DFT results

CaMg4Y (P-6m2), under biaxial strain of +0.8% in the (0001) plane
functional: WC
cell volume per atom: 26.5 Å^3/atom

MnP-type nickel monosilicide
functional: DFT (PBEsol)
cell volume per atom: 11.8 Å^3/atom
measured: volume 12.09 Å³/atom (diffraction)

In2Ga2As3P (P3m1), under biaxial strain of +3% in the (10-10) plane
functional: DFT (PBEsol)
cell volume per atom: 25.7 Å^3/atom

InBN2 (P3m1), under an applied pressure of 4 GPa
functional: PET-OMAD-S (machine-learned potential)
cell volume per atom: 10.2 Å^3/atom

NaAu2Cu2P4 (P-3m1)
functional: DFT-LDA
cell volume per atom: 18.3 Å^3/atom

TlScF4 (P4/mmm)
functional: DFT (PBE)
cell volume per atom: 18.6 Å^3/atom

potassium tetrafluoroargentate(II) (Cmmm)
functional: SevenNet-0 (machine-learned potential)
cell volume per atom: 19.4 Å^3/atom
measured: K2AgF4 (Cmce): volume 17.95 Å³/atom (200 K, diffraction)

Ta2NbC3 (P-6m2)
functional: DFT (PBE)
cell volume per atom: 11.6 Å^3/atom

Zr3Ag3Hg2 (Pmm2), under an applied pressure of 4 GPa
functional: DFT (PBEsol)
cell volume per atom: 18.8 Å^3/atom

wurtzite AlN (P63mc), -0.75% biaxial strain in the (0001) plane
functional: MEAM (force field)
cell volume per atom: 10.4 Å^3/atom
measured: unstrained AlN (P63mc): volume 10.43 Å³/atom (diffraction)

CaCo2Se4 (Fd-3m)
functional: r2SCAN meta-GGA
cell volume per atom: 21.5 Å^3/atom

MoSnS4 (P-6m2)
functional: PBE+D3(BJ)
cell volume per atom: 19.4 Å^3/atom

Tb4CoAg (F-43m)
functional: DFT (PBE)
cell volume per atom: 24.8 Å^3/atom

TiNbMoSi6 (P2), under biaxial strain of +1.5% in the (001) plane
functional: MACE-MPA-0 (machine-learned potential)
cell volume per atom: 14.4 Å^3/atom

AlBN2 (Aem2)
functional: r2SCAN+rVV10
cell volume per atom: 10.1 Å^3/atom

Ni4GeSi3 (R3), under biaxial strain of -3.6% in the (0001) plane
functional: DFT (PBE)
cell volume per atom: 11.7 Å^3/atom